Calculated properties

| Compound | Space group | System | Method | Result | experiment |
|---|---|---|---|---|---|
| tetragonal Mn₃CoPd₂ | P4/mmm, #123 | - | r2SCAN meta-GGA | formation energy -0.36 eV per atom | - |
| orthorhombic Sc₂Te₂Se | Cmc2₁, #36 | - | r²SCAN+rVV10 | theoretical band gap 0.46 eV | - |
| Rh2As | Fm-3m | (210) surface | r2SCAN meta-GGA | surface energy 1.77 J/m² | - |
| orthorhombic ordered In₀.₅Al₀.₅As | Pna2₁, #33 | light: sun, lifetime: 1, gap: HSE06, bands: semilocal | AMSET (on r²SCAN's bands) | mobility of electrons in the cell 2013.2 cm²/(V s); mobility of holes in the cell 104.3 cm²/(V s) | - |
| monoclinic RbCeHgO₃ | C2/m, #12 | - | r2SCAN meta-GGA | formation energy -2.22 eV per atom | - |
| CO2 | Pbcn | - | diffusion Monte Carlo on cohesion (with LDA's fixed nodes) | cohesive energy by diffusion Monte Carlo 5.72 eV per atom | - |
| orthorhombic LaCo₄Ru | Cmmm, #65 | - | r2SCAN meta-GGA | magnetic moment 1.33 μB per atom | - |
| LiCdBi | P63mc | (0001) surface | r²SCAN+D4 | surface energy 0.40 J/m² | - |
| Y2Pt3Si | P63/mmc | - | r2SCAN meta-GGA | magnetic moment 0.00 μB per atom | - |
| monoclinic WSeF₂ | C2/c, #15 | - | r²SCAN+U+rVV10 | largest atomic moment 1.40 μB; magnetisation 0.00 T; lead of parallel spins over the best other order -66 meV per magnetic atom | - |
| triclinic SbI₂Cl | P1̄, #2 | light: 405, lifetime: 1, gap: HSE06, bands: semilocal | AMSET (on r²SCAN's bands) | mobility of electrons in the cell 3.9 cm²/(V s); mobility of holes in the cell 2.2 cm²/(V s) | - |
| alpha-V₄As₃ | Cmcm, #63 | - | r2SCAN meta-GGA | density 6.62 g/cm³; energy above competing phases 23 meV/atom; cohesive energy 4.51 eV/atom; states at Fermi level 0.51 per eV per atom | - |
| olivine-type lithium nickel phosphate | - | - | HSE06 hybrid DFT | theoretical band gap 5.51 eV | optical gap 5.1 eV (powder, main absorption edge in diffuse reflectance) |
| tetragonal FeO (iron monoxide) | I4₁/acd, #142 | - | r²SCAN+U | magnetic moment 0.00 μB per atom | - |
| orthorhombic NaLiB₄O₇ (sodium lithium tetraborate) | Fdd2, #43 | - | r2SCAN meta-GGA | shear modulus 46 GPa; Young's modulus 112 GPa | - |
| Lu2RuO6 | C2/c | - | r2SCAN meta-GGA | formation energy -2.57 eV per atom | - |